DFT results

[SevenNet-l3i5 (machine-learned potential)] Mg2Cd3Se2Te3 (space group Imm2): volume per atom = 32.8 Å3/atom
[SevenNet-0 (machine-learned potential)] hafnium tungsten silicide (Hf2WSi6) (space group C222): VRH shear modulus G = 55.62 GPa, aggregate Young's modulus Y (VRH) = 150.5 GPa, Poisson's ratio (Hill) = 0.353, isotropic aggregate V_P = 5.323 km s⁻¹, transverse sound velocity v_t of the polycrystalline aggregate = 2.537 km s⁻¹, Debye temperature from elastic constants = 343.4 K
[DFT-PBEsol] RbCl2F (space group P4/mmm), -0.5% uniaxial strain along [100] (remark: without LO-TO splitting): highest phonon wavenumber at q = 0 (without LO–TO splitting) = 443 cm⁻¹
[DFT-PBEsol] MgCdGe2P3As (space group P1), +4.5% uniaxial strain along [010] (remark: doubtful): mean clamped-ion dielectric constant = 12.21, long-wavelength index of refraction (isotropic average) = 3.495
[AM05] calcium zinc telluride (CaZnTe2) (space group P-31m): formation enthalpy = -0.79 eV atom⁻¹
[N12] copper tin telluride (Cu2SnTe3) (space group Cm): DOS within ~0.4 eV of E_F = 0.196 states/eV per atom
[MS-PBEl] YRhCoP2 (space group I-4m2) (remark: not the ground state): volume per atom = 14.8 Å3/atom
[DFT-PBEsol] intermetallic V2MoPd (space group P4/nmm): elastic tensor component C33 = 293.0 GPa, elastic tensor component C44 = 31.23 GPa, Poisson's ratio (Hill) = 0.389, isotropic aggregate V_P = 5.636 km s⁻¹, transverse sound velocity v_t of the polycrystalline aggregate = 2.402 km s⁻¹, Debye temperature from elastic constants = 335.7 K
[DFT-PBEsol] intermetallic YIr2Al3 (space group P6/mmm) (remark: doubtful): intraband plasma energy for polarisation parallel to the basal plane = 3.764 eV
[TM] intermetallic RuPtCuAl3 (space group I4/mmm): calculated energy gap = 0.00 eV
[MACE-MPA-0 (machine-learned potential)] Sr2MnO2F2 (space group I4/mmm) (remark: not the ground state; doubtful: it relaxed to a cell whose proportions differ from the given one's by over 8%): bulk modulus B_0 = 70 GPa
[r2SCAN+D3(BJ)] NbTeS (space group P2/m): D_calc = 6.029 g cm⁻³, nearest-neighbor distance averaged over all atoms = 2.581 angstrom, mean Te–neighbor distance (3 nearest neighbors) = 2.801 angstrom, mean S–neighbor distance (3 nearest neighbors) = 2.471 angstrom
[DFT (LDA)] cesium actinium selenide (CsAcSe2) (space group P6_3/mmc): volume per atom = 36.0 Å3/atom
[DFT-PBEsol] lead tin selenide (PbSn4Se5) (space group R-3m): bulk modulus B_0 = 55 GPa
[DFT (LDA)] AlIn3S4Se2 (space group Cm) (remark: doubtful: it includes the strain energy of another functional's geometry): formation enthalpy = -0.66 eV atom⁻¹
[DFT (LDA)] intermetallic Ti5WAu2 (space group P-4m2): volume per atom = 15.5 Å3/atom
[PET-OMat-S (machine-learned potential)] strontium cadmium silicide (SrCdSi) (space group P6_3/mmc), on the lattice of SrZnSi (remark: without LO-TO splitting): highest phonon wavenumber at q = 0 (without LO–TO splitting) = 346 cm⁻¹
[HISS] Pb5S2Se2Te (space group R3m), +2% uniaxial strain along [0001] (remark: without LO-TO splitting): highest phonon wavenumber at q = 0 (without LO–TO splitting) = 230 cm⁻¹
[DFT-r2SCAN] YZrBi (space group P4/nmm): min. optical phonon freq. at Γ (imag. as negative) = 66.93 cm⁻¹
[HISS] Hf3ZrGe4Sb4 (space group I4mm), at 4 GPa: volume per atom = 19.8 Å3/atom
[DFT-HSE06] Ni2Cu2Al (space group I4/mmm), -2% biaxial strain in the (001) plane (remark: doubtful: it relaxed to a cell whose proportions differ from the given one's by over 8%): volume per atom = 11.5 Å3/atom
[HSE03+SOC] Ta2VCN2 (space group Pm): calculated energy gap = 0.00 eV
[DFT-PBEsol] SrFe2S4 (space group I4/m), on the lattice of BaFe2S4 (remark: without LO-TO splitting): highest phonon wavenumber at q = 0 (without LO–TO splitting) = 431 cm⁻¹
[DFT-PBEsol] Ga5P3As2 (space group Cm): isotropic aggregate V_P = 5.553 km s⁻¹, transverse sound velocity v_t of the polycrystalline aggregate = 3.242 km s⁻¹, Debye temperature from elastic constants = 387.6 K
[DFT-HSE06] intermetallic NiCuAl (space group Cmcm), -1.2% biaxial strain in the (010) plane: calculated energy gap = 0.00 eV
[DFT-r2SCAN] InBN2 (space group P-4m2), at 4.5 GPa: cell parameter a = 2.911 angstrom, unit-cell parameter c = 4.640 angstrom, D_calc = 6.487 g cm⁻³, nearest-neighbor distance averaged over all atoms = 1.772 angstrom, distance from boron to the closest atom in its first coordination shell = 1.662 angstrom, longest center-to-vertex distance in the B coordination polyhedron = 1.662 angstrom
[DFT-HSE06] intermetallic AgZr (space group P-3m1) (remark: doubtful: it relaxed to a cell whose proportions differ from the given one's by over 8%): volume per atom = 21.0 Å3/atom [observed: AgZr (P4/nmm): volume = 19.85 Å³/atom (diffraction)]
[optPBE-vdW] molybdenum gallium carbide (Mo2GaC) (space group R3m): DOS within ~0.2 eV of E_F = 0.559 states/eV per atom, avg. Fermi velocity v_F = 4.275 10⁵ m/s
[DFT-r2SCAN] K2Au2SeS3 (space group Amm2): mean clamped-ion dielectric constant = 6.255, long-wavelength index of refraction (isotropic average) = 2.501
[DFT-HSE06] gallium indium sulfide (GaInS2) (space group R-3m): calculated energy gap = 0.16 eV
[DFT-HSE06] intermetallic NiPd2In3 (space group P-3m1): DOS within ~0.2 eV of E_F = 0.260 states/eV per atom, VRH shear modulus G = 33.73 GPa, aggregate Young's modulus Y (VRH) = 93.16 GPa, elastic tensor component C11 = 192.2 GPa, elastic tensor component C12 = 105.1 GPa, elastic tensor component C13 = 89.92 GPa
[DFT-r2SCAN] C7Ge4Si (space group P3m1): min. optical phonon freq. at Γ (imag. as negative) = 54.19 cm⁻¹